Calculated properties

[r²SCAN] tetragonal Sr2Pt3LiBi4 (P-4m2): volume per atom = 25.8 Å³/atom
[PET-OMAD-S (machine-learned potential)] rhombohedral Ta3WSe6 (R3): K0 = 126 GPa
[GGA-PBEsol] monoclinic CoRuCu10 (Pm): density ρ = 9.593 g/cm^3, mean NN distance = 2.463 angstrom
[BEEF-vdW] MgSnSe2 (P4/mmm): theoretical band-gap energy = 0.00 eV
[MACE-MPA-0 (machine-learned potential)] tetragonal Ta5Fe (P4/mmm): formation energy = -0.04 eV atom⁻¹
[r²SCAN] WIrNi2 (I4/mmm), on the lattice of WCoNi2: magnetic moment = 0.00 μB/atom
[r²SCAN] orthorhombic SrCuO2 (Cmcm), -3.6% uniaxial deformation along [001]: lattice parameter a = 3.619 angstrom, lattice constant b = 16.43 angstrom, c lattice constant = 3.788 angstrom, density ρ = 5.401 g/cm^3, mean NN distance = 2.057 angstrom, min. Cu–1NN distance = 1.898 angstrom; vs expt.: SrCuO2 (Cmcm): a = 3.58, b = 16.33, c = 3.92 Å (on the paper's own axes); unstrained SrCuO2 (Cmcm): density 5.32 g/cm³ (single crystal, X-ray density)
[GLLB-SC] triclinic C18H24N2O4 (P-1): hole conductivity effective mass (directional harmonic mean) = 2.028 m_e
[r²SCAN] tetragonal Ga3Al2As5 (I-4m2), +2% (001) biaxial strain: lattice parameter a = 4.094 angstrom, c lattice constant = 27.78 angstrom, density ρ = 4.548 g/cm^3, mean NN distance = 2.472 angstrom, min. Ga–1NN distance = 2.474 angstrom, longest Ga bond length in the first coordination shell = 2.478 angstrom
[HSE06+D3] C4H9N (P21/c), +2.25% shear strain between [100] and [010] (remark: doubtful: the cell may not be fully relaxed): theoretical band-gap energy = 5.61 eV
[GGA-PBEsol] orthorhombic GdY2Zn6Al6 (Fmmm): near-Fermi-level density of states (DOS, window half-width ≈ 0.4 eV) = 0.351 states/eV per atom, spin polarisation near the Fermi level = -23.05 %, Hill shear modulus = 55.12 GPa, polycrystalline Young's modulus (Hill) = 136.9 GPa, highest spin magnetic moment among all atomic sites = 7.001 μB, Voigt-Reuss-Hill Poisson ratio ν_VRH = 0.242
[r²SCAN] tetragonal TaNb9 (P4/mmm), -1% (001) biaxial strain: out-of-plane strain normal to (001) = 1.238 %